tetragonal AlLaO4Pb (No. 107) | GW (G0W0@PBE) | computed Eg^dir 4.257 eV
monoclinic Mo3S6Se2W (No. 6), +1% uniaxial strain along [010] | PBE0@PBE | computed Eg^dir 2.579 eV
SnSi4Ge5 (I-4m2) | PBE | computed Eg^dir 0.272 eV
tetragonal BiBrO (No. 129), -0.75% uniaxial strain along [100] | HSE03 | computed Eg^dir 3.102 eV [experiment: unstrained BiBrO (P4/nmm): smallest direct gap = 3.0 eV (293 K, optical absorption)]
trigonal AlBN2 (No. 156), +1.5% biaxial strain in the (0001) plane | GW (G0W0@LDA) | computed Eg^dir 6.487 eV
zinc-blende ClCu (No. 216), -2% uniaxial strain along [001] | RPBE | computed Eg^dir 0.532 eV [experiment: unstrained ClCu (F-43m): band gap = 3.4 eV]
tetragonal O3PbTi, +3% uniaxial strain along [110] | GW (G0W0@PBE) | computed Eg^dir 4.280 eV
rhombohedral KS2Y (No. 166), +3% uniaxial strain along [1-100], other dimensions held | HSE06@PBE | computed Eg^dir 4.206 eV
ScGaN2 (P4/mmm) | HSE06 | computed Eg^dir 1.486 eV
Cd3HgTe4 (P-43m) | LDA | computed Eg^dir 0.232 eV [experiment: Cd0.75Hg0.25Te (alloy, F-43m): optical gap = 1.15 eV (film, electrodeposited as x = 0.72, annealed at 300 C with Hg loss, optical absorption)]
cubic diamond (C), at 1.5 GPa | PBE | computed Eg^dir 5.689 eV [experiment: C (diamond, Fd-3m) at ambient pressure: smallest direct gap = 7.3 eV]
hexagonal BN, +1% biaxial strain in the (0001) plane | HSE06@PBE | computed Eg^dir 4.726 eV [experiment: BN (hexagonal (h-BN), P63/mmc): smallest direct gap = 6.4 eV (film, 300 K, photocurrent spectroscopy)]
monoclinic Pb3S2Se (No. 12) | LDA | computed Eg^dir 0.287 eV
Sb4S3Se3, sheet | HSE06@PBE | computed Eg^dir 1.827 eV
GaAlN2 (P3m1), -2% biaxial strain in the (0001) plane | PBE+SOC | computed Eg^dir 3.022 eV
SnSiO4 (F-43m) | r2SCAN0 | computed Eg^dir 6.077 eV
tetragonal O4TaY (No. 115), at 2.5 GPa | HSE06@PBE | computed Eg^dir 4.794 eV [experiment: O4TaY (C2/c) at ambient pressure: band gap = 5.0 eV (transmittance)]
zinc-blende AlP (F-43m), +2.25% biaxial strain in the (001) plane, other dimensions held | GW (G0W0@PBEsol) | computed Eg^dir 3.500 eV [experiment: unstrained AlP (zincblende, F-43m): smallest direct gap = 3.62 eV (300 K, excitonic gap, photoluminescence)]
LiBiO3 (R-3c) | HSE06@PBE | computed Eg^dir 1.935 eV [experiment: LiBiO3 (Pccn): optical gap = 1.63 eV (diffuse reflectance)]
trigonal Cd4SeTe3 (No. 156), -1% biaxial strain in the (0001) plane | HSE06@PBE | computed Eg^dir 0.999 eV
hexagonal La2O3 (No. 164), +1% uniaxial strain along [11-20] | HSE06@PBE | computed Eg^dir 5.824 eV [experiment: La2O3 (C-form, Ia-3): optical gap = 5.6 eV (film, onset of strong absorption, UV absorption edge)]
orthorhombic MgO3Zn2 (No. 36), +3% shear strain between [010] and [100] | HSE06@PBE | computed Eg^dir 3.558 eV [experiment: MgO3Zn2 (alloy, P63mc): band gap = 3.99 eV (film, optical transmission)]
ClNZr, 2D slab | HSE06@PBE | computed Eg^dir 3.399 eV
trigonal Mg2O3Zn (No. 164) | B3LYP | computed Eg^dir 5.485 eV